Simulation summary

Q: What does r²SCAN give for AlInN2 (Pmn21) (remark: doubtful: it includes the strain energy of another functional's geometry)?
A: The ΔHf is -0.8 eV/atom.

Task: estimate the PBEsol result for HfO6Zr2 (C2).
Answer: ΔHf -3.2 eV/atom

Task: estimate the PET-OMat-S (machine-learned potential) result for CoScSi (Fmmm).
Answer: ΔHf -0.4 eV/atom

Q: What does r²SCAN give for CuAl2-type RhZr2?
A: The ΔHf is -0.6 eV/atom.

Q: What does r²SCAN give for Si8Ta2TiV (Cm) (remark: doubtful: it includes the strain energy of another functional's geometry)?
A: The ΔHf is -0.3 eV/atom.

Task: estimate the revPBE+D3 result for Al4AsPSb2 (Cm).
Answer: ΔHf -0.3 eV/atom

Q: What does r²SCAN give for Cd2O4Pb (Fd-3m) (remark: doubtful: it includes the strain energy of another functional's geometry)?
A: The ΔHf is -1.1 eV/atom.

Q: What does LDA give for a nanosheet of BiSbSeTe2 (R3m) (1L) (remark: doubtful: it includes the strain energy of another functional's geometry)?
A: The ΔHf is -0.2 eV/atom.

Task: estimate the r²SCAN result for CN2Ta2W (Amm2).
Answer: ΔHf -0.9 eV/atom

Task: estimate the r2SCAN+SOC result for Mo2Ta (Fmmm) (remark: doubtful: it includes the strain energy of another functional's geometry).
Answer: ΔHf -0.1 eV/atom

Task: estimate the PBEsol result for CaHfCu7Hg3 (Pm).
Answer: ΔHf 0.0 eV/atom

Task: estimate the PBE result for rocksalt magnesium sulfide (Fm-3m).
Answer: ΔHf -1.4 eV/atom
When MgS (Fm-3m) is measured, the formation enthalpy is -84.39 kcal/mol (298 K).

Q: What does PW91 give for chalcopyrite magnesium silicon nitride (remark: doubtful: it includes the strain energy of another functional's geometry)?
A: The ΔHf is -1.2 eV/atom.

Q: What does PET-OMat-S (machine-learned potential) give for vanadium aluminum carbide MAX phase?
A: The ΔHf is -0.6 eV/atom.
As measured, it has a formation enthalpy of -188 kJ/mol (give or take 0.037, at 298 K, from a reaction's equilibrium temperature).

Task: estimate the MACE-MPA-0 (machine-learned potential) result for La8PbSn5 (I-4).
Answer: ΔHf -0.8 eV/atom

Q: What does PBEsol give for NaCl-type indium monotelluride?
A: The ΔHf is -0.3 eV/atom.
In experiments on InTe (I4/mcm), the formation enthalpy is -17.2 kcal/mol (298 K).